First-principles data

Crystal, Symmetry, Method, Volume per atom [Å³/atom], measured
La2MnI, "Fd-3m, #227", GGA-PBE, 32.6, -
matlockite-type CaHBr, -, GGA-PBE, 22.2, volume = 19.62 Å³/atom (diffraction)
Tl3La2Br15, "R32, #155", r²SCAN, 64.2, -
RbRuO2F2, "P4/mmm, #123", r2SCAN+rVV10, 14.8, -
Be2Ga2Te4Se, C2, r²SCAN, 26.2, -
YNiAl2Si, "Cmmm, #65", r²SCAN, 17.8, -
LiGeCl3, "R3c, #161", rev-vdW-DF2, 23.6, -
KNi2F7, "Imma, #74", r2SCAN+U, 13.4, -
TaNiIr2, Cmcm, r²SCAN, 14.1, -
NaMn2SbS, I41md, r2SCAN+rVV10, 22.9, -
CaEuN2, "C2/m, #12", r²SCAN, 17.4, -
K2CuCd2O2(CO3)2, Cmce, r²SCAN, 12.2, -
SbCNCl6, "Cmc21, #36", r2SCAN+D4, 28.4, -
Ho6RuAu2, "P-62m, #189", r²SCAN, 24.9, -
LiBaNpN3, "Cmcm, #63", r²SCAN, 14.8, -
IrSeI, Pmmn, r2SCAN+rVV10, 26.4, -
MgNb2H6, "R-3m, #166", r²SCAN, 7.9, -
CaNiC, "P42/mmc, #131", r²SCAN, 15.7, -
MnSiO3, "Pbcn, #60", r2SCAN+U, 11.7, MnSiO3 (P-1): volume = 11.60 Å³/atom (diffraction)
CrBeB, "P-62m, #189", GGA-PBE, 8.0, -
ScRhAs, "F-43m, #216", r²SCAN, 18.3, -
Rh5In6, "P4/mmm, #123", GGA-PBE, 18.2, -
Cs2Cr3ThO12, R3, r²SCAN, 17.3, -
CoTiO3, "R-3, #148", r2SCAN+U+rVV10, 10.3, volume = 10.31 Å³/atom (diffraction)